First-principles data

We ran hybrid DFT (HSE06) on HgSO4 [Pmn21] and found that its theoretical band gap E_g is 3.22 eV. Experimentally, it has a band gap of 4.13 eV (298 K, UV-Vis-NIR transmittance).
When PbPt7(SO4)8 [P-1] is calculated with DD-r²SCANH with spin-orbit coupling, the theoretical band gap E_g is 4.53 eV.